Simulation summary

| compound | space group | case | functional | remark | result | measured |
|---|---|---|---|---|---|---|
| Fr2Sb2As | Fmmm | - | HSE06 | - | E_f -0.38 eV/atom | - |
| Ag2MnSnS4 | I-42m | - | PBEsol | - | lattice parameter a 5.561 angstrom; c lattice constant 11.66 angstrom | - |
| Sc2RhPd | P4/mmm | (110) surface, 4.5 Å film | HSE06 | - | vacuum work function 3.51 eV | - |
| La3Pd2Pt2Ga4 | Immm | - | optB88-vdW | - | DOS within ~0.4 eV of E_F 0.681 states/eV per atom | - |
| WPd4 | I4/m | - | r²SCAN | - | lattice parameter a 6.224 angstrom; c lattice constant 3.838 angstrom; calculated density 13.61 g/cm3; ⟨d_NN⟩ 2.718 angstrom; mean interatomic distance between palladium and its 12 nearest neighbouring atoms 2.764 angstrom | - |
| Sc3IrGa3 | C2/m | Va_Ga^{0} center (next to 1 Ga, 1 Ir and 7 Sc), supercell size: 42 atoms | r²SCAN | - | average outward displacement of the defect's nearest neighbors -0.342 angstrom; maximum atomic displacement in the host lattice 2.431 angstrom | - |
| In2BiTe | R-3m | Va_In^{0} center, supercell size: 28 atoms | OFR2 | doubtful | DOS within ~0.4 eV of E_F 0.487 states/eV per atom | - |
| Ta3Pd(100) surface | Cmmm | film 5.2 angstroms in thickness | r²SCAN | - | ⟨d_NN⟩ 2.678 angstrom; film thickness (nucleus to nucleus) 3.618 angstrom; closest atom–atom distance 2.649 angstrom | - |
| Ag2TlInS4 | I-4 | - | HSE06 | - | average electron effective mass 0.13 m_0 | - |
| Hg2OCl | P-1 | S_O center, 1/8 substitution | r²SCAN | - | lattice parameter a 6.017 angstrom; b-axis length 6.876 angstrom; c lattice constant 9.651 angstrom; average distance from the impurity site to the 4 nearest atoms 2.528 angstrom; volumetric strain based on volume per atom 3.168 % | - |
| NbPtGe | P-6m2 | (11-20) surface, 10.8 Å film | LDA | - | vacuum work function 5.04 eV | - |
| W8Cr(110) surface | I4/mmm | film 13.2 angstroms in thickness | vdW-DF-cx | doubtful: it includes the strain energy of another functional's geometry | surface formation energy 3.78 J m-2 | - |
| W3Ir | Pm-3n | - | optB88-vdW | - | volume 15.9 Å³ per atom | - |
| BaCa3Pd | - | thin (10-10)-oriented layer, ≈14-Å-thick layer with the outermost Ba substituted by La, indices in the ordered crystal's lattice basis | HSE06 | - | DOS within ~0.2 eV of E_F 0.877 states/eV per atom | - |
| TaSn2S4Se2 | Cm | - | HSE06+D3(BJ) | doubtful: it includes the strain energy of another functional's geometry | E_f -0.63 eV/atom | - |
| LaYPS | R3m | - | MACE-MPA-0 (machine-learned potential) | without LO-TO splitting | highest-frequency Γ mode without LO–TO splitting 276 1/cm | - |
| Mg2MnGaN4 | Pmn21 | neutral N vacancy (site 3 of 3), 32-atom cell | PBEsol+DMFT | - | largest paramagnetic-state d-shell local moment at long times 2.868 μ_B; highest instantaneous on-site magnetic moment of the d electrons 3.146 μ_B | - |
| Ba4Mg4Pb3Ge | I4mm | - | HSE06 | - | DOS within ~0.4 eV of E_F 0.112 states/eV per atom; alloy formation enthalpy from the P4/nmm parent compounds BaMgPb and BaMgGe 11.40 meV per atom | - |
| RhPdAgIn | F-43m | - | LDA | - | DOS within ~0.4 eV of E_F 0.366 states/eV per atom | - |
| CoAsS | Pmn21 | - | SevenNet-l3i5 (machine-learned potential) | - | volume 14.9 Å³ per atom | CoAsS (Pca21): volume = 14.51 Å³/atom (diffraction) |
| KSrRhH6(110) surface | F-43m | film 10.8 angstroms in thickness | PBEsol | - | ionisation energy 4.99 eV | - |
| Pt3PdNi4 | P4mm | - | HSE06 | - | calculated bandgap energy 0.00 eV | - |
| Ca4MgAg5 | P4/mmm | Sc_Ca center (8-fold site), 1/16 substitution | vdW-DF-C09 | - | DOS within ~0.4 eV of E_F 0.586 states/eV per atom | - |
| FeIr4Zn(110) surface | P4/mmm | film 7.6 angstroms in thickness | PBEsol | not the ground state | DOS within ~0.2 eV of E_F 1.191 states/eV per atom; near-E_F spin polarization -0.43 %; highest spin magnetic moment among all atomic sites 2.646 μ_B | - |
| Be2Zn3SSe4 | Cm | - | HISS | doubtful | average electron effective mass 0.20 m_0 | - |
| ordered Ta0.5Nb0.5Ru | P4/mmm | - | rVV10 | - | DOS within ~0.4 eV of E_F 1.074 states/eV per atom | - |
| MgSc3In2 | P4/mmm | (110) surface, 10.0 Å film | PBEsol | - | vacuum work function 4.08 eV | - |
| Y3FeAg | - | (010) film, about 8 Å thick (on the ordered crystal's own axes), with Au for the outermost Ag | r²SCAN | doubtful | vacuum work function 2.96 eV | - |
| Mn3Pt | Pm-3m | - | LDA | - | DOS within ~0.4 eV of E_F 1.483 states/eV per atom; near-E_F spin polarization 1.85 %; highest spin magnetic moment among all atomic sites 0.135 μ_B | ordered moment = 3 μB (for Mn, give or take 0.3, at 77 K, by neutron diffraction, on a powder) |
| Sr5Zn6 | C2/m | Li substituting for Zn (site 3 of 3), 1 in 18 | PBEsol | - | ΔE_sub 0.49 eV | - |
| ordered In0.5Al0.5Sb | R3m | Va_Sb^{0} center (next to 1 Al and 3 In), supercell size: 32 atoms | vdW-DF2 | - | calculated energy of the lowest unoccupied state relative to the highest occupied state 0.000 eV | - |
| ordered AgZnIn0.25Ga0.75 | P3m1 | - | PBEsol | - | E_f 0.01 eV/atom | - |